r2SCAN+rVV10 run on cubic Laves phase GdRh2 finished: formation energy per atom = -0.7 eV per atom [lab value: formation enthalpy -196 kJ/mol (give or take 0.017, by direct synthesis calorimetry)]
PBE run on BiMnO3 (space group C2/c) (remark: without LO-TO splitting) finished: ω_max(Γ) = 506 cm^-1 [lab value: highest zone-centre phonon 635 cm⁻¹ (monoclinic distorted perovskite, single crystal, 300 K, Raman)]